Calculated properties

When NbNaS2 [#194] is calculated with optB88-vdW, the computed min. direct gap is 1.430 eV. We ran optB88-vdW on ilmenite-type TiMgO3 and found that its computed min. direct gap is 3.653 eV. Measurements on TiMgO3 (R-3) find a band gap of 3.7 eV (geikielite). When zinc-blende CdTe [F-43m] (-3% uniaxial strain along [111], other dimensions held) is calculated with PBE0, the computed min. direct gap is 2.139 eV. Experimentally, unstrained CdTe (β, F-43m) has a band gap of 1.44 eV (300 K). We ran GW (G0W0 from PBEsol) on antifluorite Li2Se [#225] (at 4 GPa) and found that its computed min. direct gap is 5.400 eV. We ran r²SCAN+rVV10 on NiTiGe [#216] (on the lattice of TiPtGe) and found that its computed min. direct gap is 1.298 eV. When antifluorite Rb2Se [Fm-3m] (at 1 GPa) is calculated with GW (G0W0 from PBEsol), the computed min. direct gap is 3.901 eV. When NaSbF6 [Fm-3m] (+1.5% uniaxial strain along [111]) is calculated with HSE06@PBE, the computed min. direct gap is 7.703 eV. We ran B3LYP on lonsdaleite Si and found that its computed min. direct gap is 2.325 eV. As measured, Si (Fd-3m) has a smallest direct gap of 3.35 eV (298 K, unstrained, E0' transition at zone centre). When ZnSiN2 [#160] (+4.5% biaxial strain in the (11-20) plane) is calculated with HSE06@PBE, the computed min. direct gap is 1.617 eV. When cubic BN (+2% biaxial strain in the (001) plane, other dimensions held) is calculated with LDA, the computed min. direct gap is 8.316 eV. When BN (hexagonal (h-BN), P63/mmc) is measured, the smallest direct gap is 6.4 eV (film, 300 K, photocurrent spectroscopy). We ran PBEsol on KH [Fm-3m] and found that its computed min. direct gap is 3.248 eV. When YRbS2 [#166] is calculated with PBEsol, the computed min. direct gap is 2.831 eV. When B3 ZnO (at 6 GPa) is calculated with PBE0@PBE, the computed min. direct gap is 3.272 eV. As measured, ZnO (zinc blende, F-43m) at ambient pressure has a band gap of 3.27 eV. We ran HSE06@PBE on GaBP2 [#156] (at 1.5 GPa) and found that its computed min. direct gap is 1.883 eV. We ran PBE+D3(BJ) on rock-salt AgBr [#225] and found that its computed min. direct gap is 2.579 eV. In experiments on AgBr (phase not stated), the smallest direct gap is 4.44 eV (4.2 K, exciton peak plus binding energy, optical absorption). We ran HSE06@PBE on SrZnPF [P4/nmm] and found that its computed min. direct gap is 1.661 eV. We ran HSE06 on half-Heusler TiPtGe [F-43m] and found that its computed min. direct gap is 2.611 eV. When Cu2BaS2 [#139] is calculated with PBEsol, the computed min. direct gap is 0.378 eV. As measured, Cu2BaS2 (α, Pnma) has a band gap of 2.3 eV. When wurtzite ZnS [P63mc] (started as wurtzite) is calculated with LDA, the computed min. direct gap is 2.189 eV. In the lab, it shows a band gap of 3.91 eV (2H, 2 K, gap at Gamma). We ran HSE06@PBE on CsAu3Te2 [P-3m1] and found that its computed min. direct gap is 2.951 eV. When GaBAs2 [R3m] (+2.4% biaxial strain in the (0001) plane) is calculated with PBE, the computed min. direct gap is 0.182 eV. When PbMg3Se4 [#215] (on the lattice of Mg3HgSe4) is calculated with WC, the computed min. direct gap is 1.709 eV. We ran GW (G0W0 from PBE) on AlBAs2 [#156] and found that its computed min. direct gap is 1.083 eV. When zinc-blende CdSe [#216] is calculated with rSCAN, the computed min. direct gap is 1.027 eV. Experiment gives it a band gap of 1.7 eV (zincblende, 300 K).